formula	space group	system	functional	remark	result	experiment
SrP2	No. 14	Sb at the P position (SbP) (site 2 of 3), 1 out of 24	TASK	-	computed largest energy gap near the Fermi level 1.507 eV; computed energy gap between occupied and unoccupied states 1.507 eV	undoped SrP2 (P21/c): band gap 1.3 eV (UV-vis spectroscopy)
ZrNi4P2	P42/mnm	Hf substituting for Zr, 1 in 4	HSE06 hybrid DFT	-	substitution energy E_sub 0.32 eV	-
SrGaP	No. 62	-	DFT (PBEsol)	-	lowest Γ-point phonon frequency excluding acoustic modes (imaginary reported as negative) 66.30 cm-1	-
GeSi3C3Sn	No. 6	Bi at the Sn position (BiSn), 1 out of 4	HSE06 hybrid DFT	doubtful: it includes the strain energy of another functional's geometry	substitution energy E_sub 1.61 eV	-
TaV2Ru(110)	No. 216	thickness t = 4.3 Å	DFT (PBEsol)	-	vacuum work function 4.54 eV	-
ScPdIn2(110)	No. 12	thickness t = 9.0 Å	r2SCAN+D3(BJ)	-	density of states N(E) averaged over approximately EF ± 0.2 eV 0.576 states/eV per atom	-
LaRhGe2	No. 63	-	r2SCAN meta-GGA	-	V/N 20.7 Å^3/atom	-
ZnTa2O6	No. 136	-	r2SCAN meta-GGA	-	lattice parameter along the a axis 4.739 angstrom; c-axis length 9.189 angstrom	-
Ta2TiSi2C5	P3m1	B substituting for C (next to 4 Si), 1 in 15	DFT (PBEsol)	-	density of states N(E) averaged over approximately EF ± 0.4 eV 0.286 states/eV per atom	-
CaHOF	Pmn21	(100) surface, 5.3 Å film	PET-OMAD-S (machine-learned potential)	-	surface energy 0.86 J m-2	-
Pb4CdSeS2Te2	C2/m	-	SevenNet-0 (machine-learned potential)	-	Hill-averaged shear modulus GH 14.58 GPa; Young's modulus (Voigt–Reuss–Hill average) 39.16 GPa; frequency of the highest optical mode at Γ in the computed cell 201.1 cm-1; energy of mixing ΔE_mix (reference states: Pb4CdSe3Te2 and Pb4CdS3Te2, both in space group R-3m) 0.317 meV atom⁻¹; Poisson's ratio (Voigt–Reuss–Hill average) 0.343; polycrystalline longitudinal sound velocity 2.837 km s⁻¹	-
Ta2PdS6	No. 12	vanadium at the Ta position, V doping level: 25%	rVV10	-	density of states N(E) averaged over approximately EF ± 0.4 eV 0.184 states/eV per atom	-
Ba2N(11-20)	No. 166	thickness t = 9.9 Å	DFT (PBEsol)	-	density of states N(E) averaged over approximately EF ± 0.2 eV 0.449 states/eV per atom	-
Mg14MnBi	P-6m2	neutral Mn-on-Mg antisite (next to 10 Mg and 2 Mn), 32-atom cell, from the pure elements	DFT (PBEsol)	-	formation enthalpy 1.00 eV	-
WRu3CoSi5	P4mm	-	DFT (PBEsol)	-	formation energy per atom -0.50 eV per atom	-
AuAgSn4	C2/m	Ga substituting for Sn, 1 in 16	r2SCAN meta-GGA	-	lattice parameter along the a axis 6.690 angstrom; b 6.678 angstrom; c-axis length 6.766 angstrom; average bond length at the dopant site (10 nearest neighbors) 3.120 angstrom; relative variation of the volume per atom -1.188 %	-
TiTaCr4	No. 216	Zr at the Ti position (ZrTi), 1 out of 4	r2SCAN+rVV10	-	density of states N(E) averaged over approximately EF ± 0.4 eV 0.673 states/eV per atom	-
Pb2CdS3	No. 164	Te at the S position (TeS) (next to 3 Cd and 3 Pb), 1 out of 27	HSE06 hybrid DFT	doubtful: it includes the strain energy of another functional's geometry	substitution energy E_sub 0.55 eV	-
Mo5Al	No. 12	-	OFR2	-	density of states N(E) averaged over approximately EF ± 0.4 eV 0.616 states/eV per atom	-
Pd2AuIn	No. 123	Cd at the Au position (CdAu), 1 out of 8	DFT (PBEsol)	-	substitution energy E_sub -0.12 eV	-
BaScCuSe3	No. 63	I at the Se position (ISe) (4-fold site), 1 out of 18	HSE06 hybrid DFT	-	computed largest energy gap near the Fermi level 1.517 eV; computed energy gap between occupied and unoccupied states 0.000 eV	-
Ti5WZn2(100)	No. 139	thickness t = 4.5 Å	HISS	-	vacuum work function 4.30 eV	-
Sr2MgPt2Sn3	Cm	(010) surface, 11.1 Å film	r2SCAN+SOC	doubtful: it includes the strain energy of another functional's geometry	surface energy 0.96 J m-2	-
Ti3Mo5(010)	No. 12	thickness t = 6.7 Å	r2SCAN meta-GGA	-	mean nearest-neighbour distance 2.655 angstrom; geometric slab thickness excluding atomic radii 4.610 angstrom; minimum nearest-neighbour distance 2.635 angstrom	-
Sc6Se5S	No. 12	neutral Sc on the Se site (ScSe) (site 2 of 3), 36-atom cell, chemical potentials of the pure elements	r2SCAN meta-GGA	-	formation enthalpy 6.57 eV	-
Ta3W5	No. 229	-	HSE06 hybrid DFT	-	density of states N(E) averaged over approximately EF ± 0.4 eV 0.476 states/eV per atom	-
Au2Pd3Sn2	C2/m	-	DFT (PBEsol)	-	density of states N(E) averaged over approximately EF ± 0.2 eV 0.310 states/eV per atom; Hill-averaged shear modulus GH 31.23 GPa; Young's modulus (Voigt–Reuss–Hill average) 87.38 GPa; Poisson's ratio (Voigt–Reuss–Hill average) 0.399; polycrystalline longitudinal sound velocity 3.747 km s⁻¹; polycrystalline transverse sound velocity 1.538 km s⁻¹	-
Ba2BiAs5	Cm	-	r2SCAN meta-GGA	-	average distance between As and its 2 nearest neighbours 2.522 angstrom; average distance between Bi and its 2 nearest neighbours 2.735 angstrom	-
NdBi2O4I	No. 123	La at the Nd position (LaNd), 1 out of 4	DFT (PBEsol)	-	density of states N(E) averaged over approximately EF ± 0.4 eV 0.461 states/eV per atom; near-EF spin polarization 96.82 %; net spin magnetisation per cell 8.876 μB; largest single-site spin moment (m_max) 2.884 μB	-
L12 CrPt3	-	Sb at the Cr position (SbCr), 1 out of 8	N12	doubtful: it includes the strain energy of another functional's geometry	substitution energy E_sub -0.12 eV	-
Pd2AgZn6	No. 189	-	SevenNet-0 (machine-learned potential)	without LO-TO splitting	ω_max(Γ) 172 cm-1	-
Rb2CuF5	No. 123	-	PBEsol+SOC	-	largest single-site spin moment (m_max) 0.882 μB; maximum on-site orbital magnetic moment (absolute value) 0.082 μB	-